First-principles data

Q: What does PBE give for BiNbO6Pb2 (Amm2, orthorhombic) (remark: doubtful)?
A: The volume per atom is 18.1 Å³/atom.

Q: What does optB88-vdW give for Cr2I2OSe (Pmm2, orthorhombic)?
A: The electronic DOS in a window of about ±0.2 eV centered on the Fermi energy is 0.420 states/eV per atom, the spin polarisation in the vicinity of the Fermi level is 96.57 % and the maximum local spin moment is 3.327 μ_B.

Task: estimate the PBE+D3(BJ) result for Br2HMgNa (P2/m, monoclinic).
Answer: formation energy per atom -1.22 eV/atom

Task: estimate the rigid-ion Morse (force field) result for θ-Al2O3 (C2/m) (+1.2% uniaxial strain along [001]).
Answer: volume per atom 8.9 Å³/atom
In the lab, unstrained Al2O3 (C2/m) shows a volume of 9.37 Å³/atom (diffraction).

Task: estimate the PBEsol result for FeCoB (Fmmm) (+1.6% biaxial strain in the (100) plane) (remark: doubtful).
Answer: energy difference ΔE with respect to the unstrained lattice 6.696 meV per atom

Task: estimate the MACE-MPA-0+D3(BJ) (machine-learned potential) result for CdS4Se2Zn5 (P3m1, trigonal).
Answer: C44 20.96 GPa, Hill-averaged Poisson ratio 0.337, longitudinal sound velocity v_l (polycrystalline) 4.693 km s⁻¹, transverse elastic wave velocity in the polycrystal 2.328 km s⁻¹ and Debye temperature from elastic constants 279.9 K

Task: estimate the PET-MAD-S 1.6 (machine-learned potential) result for macedonite (lead titanium oxide) (-1.6% biaxial strain in the (001) plane).
Answer: energy difference ΔE with respect to the unstrained lattice 2.234 meV per atom and ⟨σ_∥⟩ (tension positive) -1.712 GPa

Task: estimate the MACE-MPA-0 (machine-learned potential) result for N3NbTiW (Pm, monoclinic) (remark: without LO-TO splitting).
Answer: ω_max(Γ) 528 cm-1

Q: What does PBEsol give for Al5B2P7 (Imm2, orthorhombic) (+3% biaxial strain in the (001) plane)?
A: The CBM effective mass is 0.36 m₀.

Q: What does PBEsol give for H3MgSn (Cmcm, orthorhombic)?
A: The electronic DOS in a window of about ±0.2 eV centered on the Fermi energy is 0.180 states/eV per atom.

Q: What does PBE give for ordered GaP0.5As0.5 (R3m, rhombohedral) (on the lattice of In2PAs) (remark: without LO-TO splitting)?
A: The ω_max(Γ) is 254 cm-1.

Task: estimate the PBEsol result for GdN (Fm-3m) (-4.5% biaxial strain in the (001) plane).
Answer: calculated density 10.20 g/cm^3, mean NN distance 2.352 Å, shortest N–X distance (X in the first shell) 2.352 Å, longest N–neighbour distance in the first coordination sphere 2.521 Å and relative change in the (001) interplanar spacing 2.385 %
Experimentally, unstrained GdN (cubic, Fm-3m) has a density of 9.1 g/cm³ (theoretical density).

Q: What does PET-OMAD-S (machine-learned potential) give for S5SeSn4Te2 (Cm, monoclinic) (remark: without LO-TO splitting)?
A: The ω_max(Γ) is 294 cm-1.

Q: What does B3LYP give for BGaNP (P-6m2, hexagonal) (on the lattice of AlBNP)?
A: The calculated energy band gap is 0.95 eV.

Task: estimate the EAM (force field) result for L12 titanium trialuminide (Pm-3m, cubic).
Answer: K_0 50 GPa
As measured, TiAl3 (I4/mmm) has a bulk modulus of 97 GPa (ultrasonic pulse echo).

Q: What does PBEsol give for Fe2GaN (P21, monoclinic) (+2% biaxial strain in the (010) plane)?
A: The longest Ga–neighbour distance in the first coordination sphere is 2.191 Å and the relative change in the (010) interplanar spacing is -1.771 %.

Q: What does r2SCAN give for calcite-type GaBO3 (R-3c) (+3% biaxial strain in the (10-10) plane, other dimensions held)?
A: The calculated E_g (direct) is 4.249 eV.

Q: What does PBEsol give for B2HgO6Ti (R-3, rhombohedral)?
A: The formation energy per atom is -2.24 eV/atom.

Q: What does r2SCAN give for NbSi2 (niobium disilicide) (Cmcm, orthorhombic)?
A: The calculated density is 5.495 g/cm^3, the mean NN distance is 2.516 Å, the lattice constant a is 3.542 Å, the b lattice parameter is 14.26 Å, the cell length c is 3.568 Å and the average Nb-site bond length (10 nearest neighbors) is 2.712 Å.
In experiments on NbSi2 (hexagonal, P6222), the density is 5.7 g/cm³ (298 K).

Q: What does LDA give for hcp titanium?
A: The volume per atom is 16.2 Å³/atom.
Experiment gives it a volume of 17.66 Å³/atom (diffraction).

Task: estimate the PET-OMAD-S (machine-learned potential) result for NbO6Sr2Ti (P4/mmm, tetragonal) (+2% uniaxial strain along [001]).
Answer: volume per atom 12.6 Å³/atom

Task: estimate the PBEsol result for ilmenite-type MnO3Sn (at 5 GPa).
Answer: relative volume change -3.007 %

Q: What does PBEsol give for stishovite (silicon dioxide) (P42/mnm, tetragonal) (-3% uniaxial strain along [100])?
A: The energy difference ΔE with respect to the unstrained lattice is 7.478 meV per atom and the σ_uniaxial (tensile > 0) is -9.936 GPa.

Q: What does r2SCAN give for Cs4MnNi3F12 (R-3m)?
A: The calculated density is 5.098 g/cm^3, the mean NN distance is 2.231 Å, the lattice constant a is 6.140 Å, the cell length c is 29.64 Å and the average Mn-site bond length (6 nearest neighbors) is 2.164 Å.